First-principles data

* MgNi3B2 (P6222): r2SCAN meta-GGA r2SCAN full-QHA average linear CTE at room temperature 9.7 10⁻⁶/K, percentage of the positive CTE contribution offset by negative-Grüneisen modes at room temperature (r2SCAN) 0.0 %
* LiNbTe2 (P63/mmc): r²SCAN, fully quasi-harmonic r2SCAN full-QHA average linear CTE at room temperature 17.9 10⁻⁶/K
* NdCo2B2 (P21/c): r2SCAN meta-GGA r2SCAN full-QHA average linear CTE at room temperature 6.6 10⁻⁶/K, percentage of the positive CTE contribution offset by negative-Grüneisen modes at room temperature (r2SCAN) 0.0 %
* Sc3Be8P8 (P-3m1): r2SCAN meta-GGA r2SCAN full-QHA average linear CTE at room temperature 9.0 10⁻⁶/K, percentage of the positive CTE contribution offset by negative-Grüneisen modes at room temperature (r2SCAN) 0.0 %
* AlB2-type DyGa2: r2SCAN meta-GGA r2SCAN full-QHA average linear CTE at room temperature 13.6 10⁻⁶/K, percentage of the positive CTE contribution offset by negative-Grüneisen modes at room temperature (r2SCAN) 0.0 %
* LaTeCl (P4/nmm): r²SCAN+rVV10 r2SCAN full-QHA average linear CTE at room temperature 14.8 10⁻⁶/K, percentage of the positive CTE contribution offset by negative-Grüneisen modes at room temperature (r2SCAN) 0.0 %, (∂T/∂P)_S at room temperature (r2SCAN+vdW) 8.7 K/GPa
* K2HgSiSe4 (I-42m): r²SCAN+rVV10, fully quasi-harmonic r2SCAN full-QHA average linear CTE at room temperature 29.5 10⁻⁶/K
* LuFe2B6 (Immm): r2SCAN meta-GGA r2SCAN full-QHA average linear CTE at room temperature 6.2 10⁻⁶/K, r2SCAN phonon-mode CTE compensation ratio −α_neg/α_pos at room temperature 1 %
* Zr3Nb2Ge3B (P63/mcm): r2SCAN meta-GGA r2SCAN full-QHA average linear CTE at room temperature 7.3 10⁻⁶/K, r2SCAN phonon-mode CTE compensation ratio −α_neg/α_pos at room temperature 0.0 %
* epsilon-titanium dihydride (I4/mmm): r²SCAN, fully quasi-harmonic r2SCAN full-QHA average linear CTE at room temperature 7.4 10⁻⁶/K [experiment: TiH2 (Fm-3m): linear thermal expansion coefficient = 12.53 10⁻⁶/K (powder, 303 to 673 K, in-situ EXAFS)]
* vanadium(II) oxide (VO) (Pmmn): r2SCAN meta-GGA r2SCAN full-QHA average linear CTE at room temperature 8.4 10⁻⁶/K, percentage of the positive CTE contribution offset by negative-Grüneisen modes at room temperature (r2SCAN) 1 %, mean linear CTE mismatch with 17 × 10⁻⁶/K at room temperature (r2SCAN) 8.9 10⁻⁶/K
* TaOsSb (F-43m): r²SCAN, fully quasi-harmonic r2SCAN full-QHA average linear CTE at room temperature 5.4 10⁻⁶/K